Simulation summary

With r2SCAN+U, we obtain for Ti2SnO6 (P-31m) an average volume per atom of 10.8 Å3/atom.
Calculations on the Nb4GaC2(20-21) surface (P6_3/mmc) with r2SCAN yield a work function φ of 3.80 eV.
Calculations on Co5SiB2 (I4/mcm) with r2SCAN (remark: the magnetic order is undecided) yield a total magnetic moment per atom of 0.68 μB per atom.
With PBEsol, we obtain for La16Al13 (P-62m) a modulus of elasticity in shear of 27 GPa and a Young's modulus E of 68 GPa.
With r2SCAN+rVV10, we obtain for chalcopyrite silver aluminium telluride a total magnetic moment per atom of 0.00 μB per atom.
Calculations on the MgRhSb(111) surface (F-43m) with r2SCAN yield a surface energy of 0.98 J m⁻².
Calculations on ErCoIn5 (P4/mmm) with r2SCAN+DMFT at 600 K with a fixed double counting, paramagnetic (remark: 4f levels left out; 4f moments left out) yield an Eg (DMFT, paramagnetic) of 0.0 eV, a DMFT mass enhancement 1/Z of 1.17, a linear specific-heat coefficient γ (DMFT, per f.u.) of 6.1 mJ/(mol K²), a DMFT instantaneous local magnetic moment of 1.373 μB and a long-time local moment from DMFT of 0.12 μB.
With G0W0 with spin-orbit coupling, we obtain for BaIn2Sb4 (Pnma) a calculated E_gap of 0.53 eV. As measured, it has a band gap of 0.1 eV (approximate).
Calculations on AlSiCN (Pmm2) with HSE06 yield a calculated E_gap of 1.55 eV.
With r2SCAN, we obtain for Cs3SbH2 (Pnma) a theoretical density of 3.82 g/cc, an energy relative to the most stable decomposition products of 8 meV per atom and a cohesive energy of 1.96 eV/atom.
Calculations on the (10-13) surface of Sr2ZnGeSi2 (P63/mmc) with r2SCAN yield a surface energy of 0.79 J m⁻².
With r2SCAN, we obtain for KY2CuS4 (Cmcm) an average volume per atom of 22.7 Å3/atom. In experiments on KY2CuS4 (Cmcm), the volume is 22.50 Å³/atom (diffraction).
Calculations on ErTiP (P4/nmm) with r2SCAN yield a theoretical density of 7.43 g/cc, an energy relative to the most stable decomposition products of 8 meV per atom and a DOS at EF of 0.55 per eV per atom.
With r2SCAN, we obtain for Cu2InAlSe2S2 (P1) an incompressibility of 73 GPa.
With r2SCAN, we obtain for Ni3AlO6 (R3) (remark: the magnetic order is undecided) a total magnetic moment per atom of 0.30 μB per atom.
With r2SCAN+rVV10, we obtain for the NaCaP(111) surface (F-43m) (remark: may be polar) a surface energy of 0.68 J m⁻².